Computed values

## LiScCr2O8 in I-4m2
r2SCAN results
volume: 11.5 Å3/atom

## C18H22N2O6 in C2
r²SCAN+rVV10 results
volume: 9.0 Å3/atom
measured: volume = 9.40 Å³/atom (120 K, diffraction)

## Y2SbTe in P4/mmm
r²SCAN+rVV10 results
volume: 29.2 Å3/atom

## Ca14Zn4Al12O35 in F23
r2SCAN results
volume: 12.6 Å3/atom

## Rb2TlAgCl6 in P2_1/c
r²SCAN+rVV10 results
volume: 27.9 Å3/atom

## Ba3Ca2Ag4 in C2/m
r2SCAN results
volume: 35.6 Å3/atom

## BaAg2Br4 in I-42d
r²SCAN+rVV10 results
volume: 30.6 Å3/atom

## BaPdAgAu in R3m
r2SCAN results
volume: 25.8 Å3/atom

## Sc8CP3Se3 in R-3m
r2SCAN results
volume: 20.0 Å3/atom

## IrPdCuGa in F-43m
r2SCAN results
volume: 13.5 Å3/atom

## Na6BeO4 in P6_3mc
r2SCAN results
volume: 11.6 Å3/atom

## Y3MnGa12 in P4/mmm
r2SCAN results
volume: 18.3 Å3/atom